Computed values

[PBE0@PBE] Cd2HgZnSe4 in P3m1, #156: calculated energy band gap = 1.63 eV
[PBE0@PBE] W2SSe3 in Pmn21, #31, (001) biaxial strain, ε = -1.5%: calculated direct gap Eg,dir = 2.189 eV
[r2SCAN] Tl2TaNbO6 in P4/mmm, #123 (remark: doubtful: the gap is so narrow that the bands may be inverted): conduction-band effective mass = 0.44 m0
[PBE+D3(BJ)] WMoSe2Te2 in P3m1, #156, P = 3 GPa: cell length a = 3.348 Å, unit-cell edge length c = 12.86 Å, mass per unit volume = 9.213 g/cc, ⟨dNN⟩ = 2.587 Å, minimum first-shell coordination distance d_min of Mo = 2.524 Å, d_max from Mo to its first coordination shell = 2.699 Å
[PBE] Sn6GeC9 in R3m, #160: ΔEf = 1.01 eV atom⁻¹
[PBEsol] galena (lead(II) sulfide) in Fm-3m, #225, -1.2% axial strain in the [001] direction: mean atomic volume = 25.5 Å3/atom [experimental value: unstrained PbS (Fm-3m): volume = 26.15 Å³/atom (diffraction)]
[PET-OMat-S (machine-learned potential)] MnFe2Ni9 in P-3m1, +3% uniaxial strain along [11-20]: mean atomic volume = 11.2 Å3/atom
[PET-OMat-S (machine-learned potential)] Al4Te2SeS in Pm, #6, (100) biaxial strain, ε = +0.5%: mean atomic volume = 29.3 Å3/atom